Calculated properties

Within DFT-PBEsol, AgW in Cmmm (at 2.5 GPa) is found to have a b-axis lattice constant of 4.345 angstrom, a lattice constant c of 4.804 angstrom, a density of 15.24 g/cc, an average distance from each atom to its closest neighbor of 2.653 angstrom, a shortest center-to-vertex distance in the W coordination polyhedron of 2.653 angstrom and a (V − V$_0$)/V$_0$ of -1.257 %. Within rev-vdW-DF2, SnS in Imm2 (under biaxial strain of +2.4% in the (010) plane) (remark: doubtful) is found to have a b-axis lattice constant of 5.911 angstrom, an average distance from each atom to its closest neighbor of 2.696 angstrom, a shortest center-to-vertex distance in the S coordination polyhedron of 2.696 angstrom, a distance from sulfur to the furthest atom in its first coordination sphere of 3.236 angstrom and an out-of-plane strain normal to (010) of 1.721 %. HfGeSi$_4$O$_{12}$ in C2 (at 6 GPa) was studied in DFT-PBEsol, where its b-axis lattice constant equals 4.635 angstrom, its lattice constant c equals 10.85 angstrom, its density equals 4.379 g/cc, its average distance from each atom to its closest neighbor equals 1.653 angstrom, its shortest center-to-vertex distance in the O coordination polyhedron equals 1.616 angstrom and its (V − V$_0$)/V$_0$ equals -17.02 %. Within r2SCAN+D3(BJ), H$_3$TeCCl$_3$ in P2$_1$/c (ε_[010] = +2%, uniaxial) is found to have a b-axis lattice constant of 6.447 angstrom, a lattice constant c of 10.53 angstrom, a density of 2.783 g/cc, an average distance from each atom to its closest neighbor of 1.750 angstrom, a shortest center-to-vertex distance in the Cl coordination polyhedron of 2.382 angstrom and a distance from chlorine to the furthest atom in its first coordination sphere of 2.929 angstrom. In the lab, H3TeCCl3 (P21/c) shows b = 6.436 Å (crystal structure determination, on the paper's own axes). Within rev-vdW-DF2, alpha-GeSe (remark: doubtful) is found to have a b-axis lattice constant of 3.898 angstrom and a lattice constant c of 4.372 angstrom. In experiments on it, a = 4.44, b = 3.86, c = 10.81 Å (orthorhombic layered, on the paper's own axes). Within r2SCAN+D3(BJ), Se$_5$S in P1 (ε_[001] = +2%, uniaxial) is found to have a b-axis lattice constant of 6.493 angstrom, a lattice constant c of 6.695 angstrom, a density of 4.383 g/cc, an average distance from each atom to its closest neighbor of 2.304 angstrom, a shortest center-to-vertex distance in the S coordination polyhedron of 2.230 angstrom and a distance from sulfur to the furthest atom in its first coordination sphere of 2.234 angstrom. Within DFT-PBEsol, Cs2AuCuO4 in Amm2 is found to have a b-axis lattice constant of 5.234 angstrom, a lattice constant c of 12.11 angstrom, a density of 5.361 g/cc and an average distance from each atom to its closest neighbor of 2.120 angstrom. Within DFT (r2SCAN), ZrLi$_4$CO$_6$ in C2 (at 16 GPa) (remark: doubtful) is found to have a b-axis lattice constant of 5.376 angstrom. Within DFT-PBE, VCSi in Fdd2 (at 1.5 GPa) (remark: doubtful) is found to have a b-axis lattice constant of 6.926 angstrom. NaAs in P2$_1$2$_1$2$_1$ was studied in DFT-PBEsol (remark: doubtful: the cell may not be fully relaxed), where its b-axis lattice constant equals 6.177 angstrom and its lattice constant c equals 10.46 angstrom. Within DFT-PBE, CdB4Ge in Pmmm (remark: doubtful) is found to have a b-axis lattice constant of 3.910 angstrom. GaCrF$_5$ in Immm was studied in DFT-PBEsol, where its b-axis lattice constant equals 6.284 angstrom, its lattice constant c equals 7.689 angstrom and its density equals 3.932 g/cc.